Computed values

| Formula | Symmetry | Case | experiment | Method | Remark | Result |
|---|---|---|---|---|---|---|
| Janus SnSSe | - | - | - | SevenNet-l3i5+D3(BJ) (machine-learned potential) | - | lowest optical phonon at the zone centre (negative if imaginary) 119.1 cm⁻¹ |
| TiTaVC₂ (titanium tantalum vanadium carbide) | R3m | - | - | GGA-PBEsol | - | lattice constant a 3.032 Å; lattice constant c 21.38 Å; density 8.893 g/cm³; mean distance to the nearest neighbour 2.096 Å |
| hcp Ru | P6₃/mmc | at a pressure of 1.5 GPa | Ru (P63/mmc) at ambient pressure: volume = 13.57 Å³/atom (diffraction) | GGA-PBEsol | - | volume 13.2 Å³ per atom |
| TlBiS₂ (thallium bismuth sulfide) | R3̄m | - | band gap = 0.4 eV | HSE | - | calculated band gap 0.67 eV |
| intermetallic TaMo₃ | P4/mmm | lattice fixed to that of WMo₃ | - | GGA-PBEsol | doubtful | density of states within about 0.2 eV of the Fermi level 0.509 states/eV per atom |
| intermetallic IrCu | P6̄m2 | - | - | GGA-PBE | - | density of states within about 0.2 eV of the Fermi level 1.170 states/eV per atom; mean Fermi velocity 3.016 10⁵ m/s |
| rock-salt ZrN | - | uniaxial strain ε = +1.5% along [110] | - | vdW-DF2 | - | density of states within about 0.2 eV of the Fermi level 0.375 states/eV per atom; mean Fermi velocity 9.194 10⁵ m/s; energy relative to the unstrained cell 2.414 meV/atom; uniaxial stress, positive in tension 4.094 GPa |
| rock-salt YS | Fm-3m | - | - | GGA-PBEsol | doubtful | phonon-limited resistivity at 300 K 19.6 μΩ cm |